DFT results

Ge5SiN8 (space group I-4), +2.4% biaxial strain in (001), no Poisson relaxation by GGA-PBEsol => computed Eg (direct) 1.770 eV
AlGa3O6 (space group R3), -0.75% axial strain in the [0001] direction by GGA-PBEsol (remark: without LO-TO splitting) => highest-frequency Γ mode without LO–TO splitting 691 1/cm
GaAl3As4 (space group Cm) by DFT-LDA (remark: doubtful) => mean electronic dielectric constant ε∞ 10.33, orientationally averaged refractive index in the long-wavelength limit 3.214 [measured: Al0.75Ga0.25As (alloy, F-43m): refractive index 3.027 (film, at 1550 nm, m-line grating coupling)]
K2Sb2HfS6 (space group P-3) by GGA-PBE => computed Eg (direct) 1.845 eV
Bi2SbS3 (space group P3m1) by DFT-LDA => volume 25.2 Å^3/atom
ZnCuCs6Cl10 (space group I-42m) by GGA-PBEsol => maximum spin magnetic moment on a single atom 0.502 Bohr magnetons
HfSi2O6 (space group C222), -1.6% biaxial strain parallel to (100) by GGA-PBE => effective mass of electrons 0.56 m_0
Tl3AsSe3 (space group R3m), at 3 GPa by WC => volume 25.3 Å^3/atom [measured: Tl3AsSe3 (R3m) at ambient pressure: volume 28.50 Å³/atom (diffraction)]
cubic double perovskite GaSr2SbO6, +2% biaxial strain in (110), no Poisson relaxation by HSE06@PBE => computed bandgap 2.27 eV [measured: unstrained GaSr2SbO6 (B-site ordered tetragonal double perovskite, I4/m): band gap 3.83 eV (powder, 300 K, diffuse reflectance)]
NiRuTiSi2 (space group I-4m2) by PET-OMat-S (machine-learned potential) (remark: without LO-TO splitting) => highest-frequency Γ mode without LO–TO splitting 530 1/cm
Mo (space group P6_3/mmc) by GGA-PBE => volume 16.1 Å^3/atom [measured: Mo (Im-3m): volume 15.59 Å³/atom (diffraction)]
GaScO3 (space group R32) by DFT-LDA => E_form -3.05 eV/atom